1. Ag5Al2 (C2/m): r²SCAN theoretical E_gap 0.00 eV
2. tetragonal Ca4NpN5 (I4/m): r2SCAN shifted to the HSE06 gap with spin–orbit coupling real part of the refractive index at 589 nm with the electric field perpendicular to c 2.71, refractive index for 589 nm light polarised parallel to the c-axis 2.73
3. triclinic NiFe3Cr2(PO4)6 (P1): r2SCAN+U EFG tensor eigenvalue Vzz for Ni -6.73 ×10²¹ V/m², asymmetry parameter of the electric field gradient at Ni 0.36, modulus of the nickel nuclear quadrupole coupling e²Qq/h 26.4 MHz, highest-frequency Ni NQR line 13.5 MHz
4. monoclinic Au3Sn4 (C2/m): r²SCAN maximum ρλ over the transport axes 18.0 ×10⁻¹⁶ Ω m²
5. monoclinic K4Cm2(CO3)3F4 (C2): r2SCAN shifted to the HSE06 gap principal refractive index at 589 nm (32° from a) 1.52, 589 nm refractive index for polarization 45° off the c-axis 1.63, index of refraction along b at a wavelength of 589 nm 1.63
6. tetragonal La2MgGa (P4/mmm): r²SCAN modulus of the magnesium nuclear quadrupole coupling e²Qq/h 1.95 MHz, highest-frequency Mg NQR line 0.586 MHz, EFG tensor eigenvalue Vzz for Ga 0.89 ×10²¹ V/m², asymmetry parameter of the electric field gradient at Ga 0.00, modulus of the gallium nuclear quadrupole coupling e²Qq/h 3.69 MHz, highest-frequency Ga NQR line 1.85 MHz
7. tetragonal V5B2P (I4/mcm): r²SCAN D(EF) 0.26 per eV per atom
8. orthorhombic Fe3Rh3Ir2 (Pmmm): r²SCAN D(EF) 0.75 per eV per atom
9. SrSeO3 (P1): HSE06 theoretical E_gap 5.79 eV
10. monoclinic InSe (C2/m): r2SCAN+rVV10 shifted to the HSE06 gap long-wavelength refractive index 3.10, ε_inf 9.61, n at 589 nm 3.70, long-wavelength Δn 0.474, refractive-index anisotropy at 589 nm 1.000, energy at which direct absorption first reaches 1 per micrometre 1.89 eV; vs lab value: InSe (R3m): electronic permittivity 7.4 (in the basal plane)
11. RhPtSb6 (C2/m): r2SCAN+rVV10 Rh 4d orbital occupancy per atom 8.4, centre of gravity of the occupied Rh 4d states with respect to the Fermi energy -3.54 eV, Pt 5d orbital occupancy per atom 9.0, centre of gravity of the occupied Pt 5d states with respect to the Fermi energy -4.72 eV, Sb 5s orbital occupancy per atom 1.7, centre of gravity of the occupied Sb 5s states with respect to the Fermi energy -10.05 eV
12. monoclinic TaNbS4 (Pm): r2SCAN+rVV10 abs(m_spin) on Nb (SOC) 0.46 μ_B